Task: estimate the B1WC result for cadmium replacing zinc (CdZn) (site 5 of 5) in Mg₃Zn₅S₇Se (P3m1) (site fraction 1/15).
Answer: calculated widest gap near the Fermi level 2.772 eV and calculated gap between filled and empty levels 2.772 eV

Task: estimate the DFT-HSE06 result for In substituting for Sn (3-fold site) in Sn2Ge2STe3 (R3m) (1 in 8).
Answer: calculated widest gap near the Fermi level 0.472 eV and calculated gap between filled and empty levels 0.000 eV

Task: estimate the HISS+SOC result for Se substituting for S (5-fold site) in Na2PdS2 (Cmc21) (1 in 20).
Answer: calculated widest gap near the Fermi level 2.552 eV and calculated gap between filled and empty levels 2.552 eV

Task: estimate the DFT-PBEsol result for Ti substituting for La in Rb2LaBiS4 (P2/m) (1 in 4).
Answer: calculated widest gap near the Fermi level 1.670 eV and calculated gap between filled and empty levels 0.075 eV

Q: What does DFT-HSE06 give for strontium replacing indium (SrIn) in zinc-blende indium arsenide (site fraction 1/16)?
A: The calculated widest gap near the Fermi level is 0.409 eV and the calculated gap between filled and empty levels is 0.000 eV.
Experimentally, undoped InAs (zinc blende, F-43m) has a band gap of 0.36 eV.

Task: estimate the DFT-r2SCAN result for sulfur replacing oxygen (SO) in Na₂TlPO₄ (I-42m) (site fraction 1/16).
Answer: calculated widest gap near the Fermi level 3.518 eV and calculated gap between filled and empty levels 3.518 eV

Task: estimate the DFT-HSE06 result for a neutral oxygen-site vacancy (VO) in antiperovskite rubidium auride oxide (Pm-3m) (periodic cell with 40 atoms).
Answer: calculated widest gap near the Fermi level 0.579 eV, net spin moment of the cell 0.000 μB and largest spin moment on one atom 0.000 μB

Q: What does r2SCAN+D3(BJ) give for Cr substituting for Ga in β-GaSe (P63/mmc) (1 in 16) (remark: doubtful: the moment doesn't fit the electron count, so bands are partly filled on this k-mesh)?
A: The calculated widest gap near the Fermi level is 0.485 eV and the calculated gap between filled and empty levels is 0.000 eV.
Experiment gives undoped GaSe (P63/mmc) a band gap of 1.94 eV (photoconductivity onset).

Q: What does HISS give for Cs₂RbAsF₆ (Fm-3m)?
A: The calculated widest gap near the Fermi level is 6.372 eV and the calculated gap between filled and empty levels is 6.372 eV.

Task: estimate the DFT-r2SCAN result for sulfur replacing oxygen (SO) in NaBi₃O₄Br₂ (Amm2) (site fraction 1/12).
Answer: calculated widest gap near the Fermi level 2.449 eV and calculated gap between filled and empty levels 2.449 eV

Task: estimate the r2SCAN+rVV10 result for a neutral silicon antisite on the nitrogen site (SiN) (next to 2 Si) in SnGeSi₄N₈ (I-4) (periodic cell with 28 atoms).
Answer: calculated widest gap near the Fermi level 1.008 eV and calculated gap between filled and empty levels 0.532 eV

Q: What does rVV10 give for Sr substituting for Na in Na2H6PtO6 (P-3) (25% Sr)?
A: The calculated widest gap near the Fermi level is 1.867 eV and the calculated gap between filled and empty levels is 0.000 eV.

Q: What does DFT-PBEsol give for a neutral lead-site vacancy (VPb) in PbCd₂STe₂ (P3m1) (periodic cell with 24 atoms)?
A: The calculated widest gap near the Fermi level is 0.723 eV and the calculated gap between filled and empty levels is 0.000 eV.

Q: What does DFT-HSE06 give for Sb substituting for Si in Mg2SiO4 (Cmc21) (1 in 6)?
A: The calculated widest gap near the Fermi level is 2.695 eV, the calculated gap between filled and empty levels is 1.357 eV, the net spin moment of the cell is 1 μB and the largest spin moment on one atom is 0.155 μB.
In the lab, undoped Mg2SiO4 (forsterite, Pnma) shows a band gap of 8.7 eV (300 K, normal-incidence specular reflectance).

Task: estimate the DFT-HSE06 result for NaBaAgSnSe₄ (I-4).
Answer: calculated widest gap near the Fermi level 1.673 eV and calculated gap between filled and empty levels 1.673 eV

Task: estimate the DD-PBE0 result for Ga6AlAs7 (R3).
Answer: calculated widest gap near the Fermi level 1.288 eV and calculated gap between filled and empty levels 1.288 eV

Task: estimate the SCAN+rVV10 result for LuBiO₄ (C2/c).
Answer: calculated widest gap near the Fermi level 3.241 eV and calculated gap between filled and empty levels 1.092 eV

Task: estimate the DSH result for a neutral As-on-P antisite (site 3 of 5) in InGa7P5As3 (Pm) (32-atom cell).
Answer: calculated widest gap near the Fermi level 1.917 eV and calculated gap between filled and empty levels 1.917 eV

Task: estimate the DFT-HSE06 result for a neutral aluminum antisite on the gallium site (AlGa) in In₃Ga₂AlSb₆ (P2) (periodic cell with 24 atoms).
Answer: calculated widest gap near the Fermi level 0.701 eV and calculated gap between filled and empty levels 0.701 eV

Q: What does rVV10 give for Te₂Se (R3m)?
A: The calculated widest gap near the Fermi level is 0.360 eV and the calculated gap between filled and empty levels is 0.360 eV.

Task: estimate the PBE0 result for copper replacing vanadium (Cu_V) in shcherbinaite (vanadium(V) oxide) (site fraction 1/8) (remark: doubtful).
Answer: calculated widest gap near the Fermi level 2.546 eV
Experiment gives undoped V2O5 (Pmmn) an optical gap of 2.31 eV (powder, diffuse reflectance).

Q: What does DFT-HSE06 give for a neutral tellurium-site vacancy (VTe) (site 4 of 4) in Cd₄ZnSeTe₄ (Cm) (periodic cell with 30 atoms)?
A: The calculated widest gap near the Fermi level is 1.308 eV and the calculated gap between filled and empty levels is 1.308 eV.

Q: What does DFT-HSE06 give for B substituting for N in AgNCO (R-3) (1 in 12)?
A: The calculated widest gap near the Fermi level is 1.950 eV, the calculated gap between filled and empty levels is 1.950 eV, the net spin moment of the cell is 2 μB and the largest spin moment on one atom is 0.587 μB.

Q: What does HSE12 give for Bi substituting for As (next to 3 Ag) in Sr2AgCuAs2 (P-6m2) (1 in 24)?
A: The calculated widest gap near the Fermi level is 0.815 eV and the calculated gap between filled and empty levels is 0.815 eV.

Task: estimate the DFT-HSE06 result for a neutral oxygen-site vacancy (VO) (site 6 of 9) in La₃YSc₂O₉ (Cm) (periodic cell with 45 atoms).
Answer: calculated widest gap near the Fermi level 3.189 eV and calculated gap between filled and empty levels 1.798 eV

Task: estimate the r2SCAN50 result for Sn5GeSi4 (Cm).
Answer: calculated widest gap near the Fermi level 2.486 eV and calculated gap between filled and empty levels 2.486 eV

Task: estimate the GW (G0W0 from r2SCAN) result for BeZn₃Te₄ (P-43m).
Answer: calculated widest gap near the Fermi level 2.812 eV and calculated gap between filled and empty levels 2.812 eV

Task: estimate the DFT-HSE06 result for Fr₂NaAsBr₆ (Fm-3m).
Answer: calculated widest gap near the Fermi level 3.298 eV and calculated gap between filled and empty levels 3.298 eV

Q: What does DFT-HSE06 give for a neutral oxygen-site vacancy (v_O) (site 3 of 4) in magnesium pyrovanadate (C2/c) (periodic cell with 44 atoms)?
A: The calculated widest gap near the Fermi level is 2.155 eV, the calculated gap between filled and empty levels is 1.639 eV and the net spin moment of the cell is 2 μB.

Task: estimate the DFT (LDA) result for tellurium replacing antimony (TeSb) in KBaSb (F-43m) (site fraction 1/8) (remark: doubtful).
Answer: calculated widest gap near the Fermi level 0.902 eV

Q: What does DFT-HSE06 give for Se substituting for S (site 2 of 2) in Ag2ZnSnS3Te (P1) (1 in 15)?
A: The calculated widest gap near the Fermi level is 0.879 eV and the calculated gap between filled and empty levels is 0.879 eV.

Q: What does DFT (LDA) give for CsAgTeS₃ (P2₁/c)?
A: The calculated widest gap near the Fermi level is 1.785 eV and the calculated gap between filled and empty levels is 1.785 eV.
Measurements on CsAgTeS3 (β-KAgTeS3 type) find a band gap of 2.4 eV.